According to LDA, C2 Ca1 K2 O6 (R-3m) has a formation energy per atom of -2.31 eV per atom.

At the r2SCAN level, F1 Li1 shows a clamped-ion dielectric permittivity ε(∞) of 1.99. Experiment gives it an electronic permittivity of 1.96.

According to r2SCAN, α-MnS (Fm-3m) (remark: in its own antiferromagnetic order) has a total magnetic moment per atom of 0.00 μB per atom.

At the LAK level, ZrMo₂ Laves phase shows an isotropic modulus of rigidity of 60.8 GPa, a polycrystalline Young's modulus E of 164 GPa, an isotropic transverse contraction ratio of 0.350, an elastic stiffness constant C11 of 252 GPa, an elastic stiffness constant C12 of 147 GPa and an elastic stiffness constant C13 of 147 GPa. As measured, it has a shear modulus of 66.1 GPa (longitudinal and transverse sound velocities).

According to QSGW with the vertex, Cs1 Ge1 I3 (R3m) (r2SCAN+rVV10 optimized structure) has a calculated band-gap energy of 1.54 eV. As measured, Cs1 Ge1 I3 (R3m) has a band gap of 1.63 eV.

According to HSE06, FeSi2 (Cmce) has a T_Debye of 779 K. Measurements on it find a Debye temperature of 630 K (0 K, calorimetric, heat capacity).

According to r²SCAN+rVV10, trirutile ZnTa₂O₆ has a lattice constant a of 4.724 Å and a length of lattice vector c of 9.177 Å.

According to RPBE, CuAs2O4 (P42/mbc) (remark: it relaxed far from the starting structure; the highest polar mode's) has a TO(Γ) frequency of 709 1/cm.